Simulation summary

MoSeTe (Pnma, No. 62), free-standing 2D crystal, 1 monolayer by r²SCAN+D3(BJ) -> formation energy -0.42 eV/atom
CoPt2Ni3, (100)-cut slab, approximately 13 Å thick, indexed in the ordered unit cell, with Al on the outermost Pt sites by PBE -> vacuum work function 4.73 eV
HfPtS4 (P2/m) by PBEsol -> electron effective mass 0.43 m_0
SrPd2Ge2(100) surface (I4/mmm, No. 139), 6.5 Å thin film by MACE-MPA-0 (machine-learned potential) -> surface formation energy 0.82 J/m2
In5AlAs5P (Pmm2, No. 25) by PBEsol -> polycrystalline P-wave velocity 4.322 km s⁻¹, polycrystalline transverse sound velocity 2.350 km s⁻¹, Debye temperature from elastic constants 260.9 K
CuPt-ordered InAlP2(11-20) surface (R3m, No. 160), 6.0 Å thin film by PBE -> theoretical band gap E_g 0.59 eV; vs observed: In0.5Al0.5P (zincblende random alloy, F-43m): smallest direct gap = 2.6 eV (film, low-temperature optical absorption)
HfWN2(10-10) surface (P-3m1, No. 164), 5.0 Å thin film by PBE -> vacuum work function 3.68 eV
Ti3CoPd2Ge3 (Amm2) by SevenNet-0 (machine-learned potential) -> incompressibility 134 GPa
In2S3 (Cc), Mg substituting for In (4-fold site), 12.5% Mg by PBEsol -> length of lattice vector a 11.84 Å, lattice constant b 6.886 Å, unit cell dimension c 7.645 Å, average nearest-neighbor distance at the 4-coordinate dopant site 2.453 Å, ΔV/V (per-atom volumes) 0.425 %
Al6P2SbAs3 (Cm, No. 8) by PBE (remark: doubtful) -> orientationally averaged effective hole mass (harmonic average) 0.283 m_0
TiMoS4 (P-6m2, No. 187), As_S (next to 3 Mo), on 1 of 16 sublattice sites by LDA -> D(E) averaged from about 0.4 eV below to about 0.4 eV above E_F 0.389 states/eV per atom
Ga4Se3S (P3m1, No. 156), H_i^0, +2% biaxial (0001) strain, 32-atom supercell, elemental reference states by PBE+D3 (remark: doubtful: it includes the strain energy of another functional's geometry) -> E_form 1.31 eV
2H-WTe2 (P63/mmc), sheet, 4 layers by rev-vdW-DF2 -> theoretical band gap E_g 0.93 eV; vs observed: WTe2 (1T' monolayer, Pmn21): band gap = 0.06 eV (monolayer, film, ARPES)
Cd2PI (P3m1, No. 156) by revTPSS (remark: doubtful: it includes the strain energy of another functional's geometry) -> formation energy -0.17 eV/atom
CsRb5O6 (Imm2, No. 44) by PBE+D3(BJ) -> electron effective mass 0.66 m_0
AgInBi(010) surface (Imm2, No. 44), 10.6 Å thin film by PBEsol -> average nearest-neighbour interatomic distance 2.999 Å, distance between the top and bottom atomic planes of the slab 9.323 Å, minimum nearest-neighbour distance 2.837 Å
orthorhombic indium monosulfide by LDA -> theoretical band gap E_g 0.78 eV; vs observed: band gap = 2.07 eV (orthorhombic, 4.2 K)
Fe2CoPt2Mn3 (C2/m) by PBE -> average distance from Mn to its 12 nearest neighbors 2.678 Å
nadorite (PbSbO2Cl), (100) surface plane, 11.4 Å thin film by PBEsol -> theoretical band gap E_g 1.72 eV
Pd3Li (Pm-3m, No. 221), In_Li, on 1 of 8 sublattice sites by PBE -> D(E) averaged from about 0.4 eV below to about 0.4 eV above E_F 0.845 states/eV per atom
FeYAsS (P4/nmm, No. 129) by PBEsol -> D(E) averaged from about 0.2 eV below to about 0.2 eV above E_F 0.599 states/eV per atom, spin polarization around the Fermi energy -54.87 %, highest spin moment of any atom 1.779 μ_B
PbSiGe6 (Amm2, No. 38) by GFN1-xTB (tight binding) -> theoretical band gap E_g 0.00 eV
3R-niobium disulfide, free-standing 2D crystal, 5-layer stack by LDA -> vacuum work function 6.37 eV
sulvanite Cu3NbSe4 (P-43m) by PBE -> average high-frequency dielectric constant 7.320, directionally averaged long-wavelength refractive index 2.705, n_e − n_o 0.000